First-principles data

Crystal, Symmetry, System, Theory, Remark, Result, expt.
Fe₆Cu₃PdRu₂, P4/mmm, -, PET-OMat-S (machine-learned potential), -, energy of formation 0.1 eV/atom, -
Cu₂CdSiTe₄, Ama2, +6.75% [100]/[010] shear strain, LDA, doubtful: the gap is so narrow that the bands may be crossed or inverted, computed band gap 0.1 eV, -
V₂Cr₃Ru, R-3m, -, r2SCAN+SOC, -, "density of states within about 0.2 eV of the Fermi level 1.108 states/eV per atom; largest spin moment on one atom 0.874 μB; largest orbital moment on one atom, in size 0.030 μB", -
YLu₂As₃, I4/mmm, -, HSE06, doubtful: it includes the strain energy of another functional's geometry, energy of formation -1.7 eV/atom, -
Zn₂SnGeAs₄, Fmm2, -, r2SCAN, -, volume 24 Å³/atom, -
Cd₃Zn₂Se₄Te, Imm2, -, SevenNet-l3i5+D3(BJ) (machine-learned potential), -, shear modulus (Hill average) 14.90 GPa; Young's modulus (Hill average) 40.79 GPa; Poisson's ratio (Hill average) 0.369; longitudinal speed of sound in a polycrystal 3.585 km/s; transverse speed of sound in a polycrystal 1.633 km/s; elastic Debye temperature 182.5 K, -
UCuC₂, P4/nmm, -, PBEsol+SOC, -, "density of states within about 0.2 eV of the Fermi level 1.075 states/eV per atom; largest spin moment on one atom 0.634 μB; largest orbital moment on one atom, in size 0.748 μB", -
MnIr₂Ga₄, R-3m, -, PBEsol, -, density of states within about 0.2 eV of the Fermi level 0.317 states/eV per atom; spin polarisation near the Fermi level -17.84 %; shear modulus (Hill average) 54.39 GPa; Young's modulus (Hill average) 147.3 GPa; elastic constant C11 260.1 GPa; elastic constant C12 158.4 GPa, -
RbRhS₂, R3m, in the CsRhS₂ lattice, PET-OMAD-S (machine-learned potential), -, bulk modulus 53 GPa, -
Ni2CuSn, Fm-3m, -, r2SCAN, -, density of states within about 0.2 eV of the Fermi level 0.518 states/eV per atom; mean Fermi velocity 6.493 10⁵ m/s, -
BaLi₄P₂, Cmmm, -, LDA, -, volume 19 Å³/atom, -
InSe, I4/mmm, -2% biaxial strain in the (110) plane, PBEsol, -, "density of states within about 0.2 eV of the Fermi level 0.144 states/eV per atom; energy relative to the unstrained cell 9.621 meV/atom; mean in-plane stress, positive in tension -3.344 GPa", -
TiNi₂, Fd-3m, -, PBEsol, -, bulk modulus 202 GPa, -
Ti₂WS₄Se₂, Cm, -, mBEEF, doubtful: it includes the strain energy of another functional's geometry, energy of formation -1.0 eV/atom, -
Pd4Al, I4/m, -, LAK, -, computed band gap 0.0 eV, -
Ti2Cu2WRu3, P4mm, on the lattice of Ta2Ti2WRu3, HSE06, -, computed band gap 0.0 eV, -
Pb₂Zn₂SeTe₃, P-4m2, at 6 GPa, HSE06, -, computed band gap 0.0 eV, -
Ba₅MgTe₅S, Cm, -, BEEF-vdW, -, computed smallest direct gap 1.918 eV, -
VPt₃, P6₃/mmc, FM, PBEsol, -, energy of formation -0.5 eV/atom, VPt3 (I4/mmm): formation enthalpy = -110 kJ/mol (direct synthesis calorimetry at 1473 K)
MnFe₅Ni, R3m, -, PBEsol, doubtful, density of states within about 0.2 eV of the Fermi level 1.415 states/eV per atom; spin polarisation near the Fermi level 3.25 %; largest spin moment on one atom 1.585 μB, -
Cs2RbKCd4Sb4, C2/m, -, r2SCAN, -, shortest distance from Cs to its first shell of neighbours 4.065 Å; longest distance from Cs to its first shell of neighbours 4.127 Å, -
calcium zirconate, Cmcm, -, WC, -, mean electron mass 0.63 m_e, -
In₂Al₄As₅Bi, P3m1, -, r2SCAN+D3(BJ), doubtful: it includes the strain energy of another functional's geometry, energy of formation -0.4 eV/atom, -
C₁₀H₄Br₂N₄S₄, P2₁/c, at 1 GPa, HSE06+D3(BJ), without LO-TO splitting, top optical phonon 3264 cm-1, -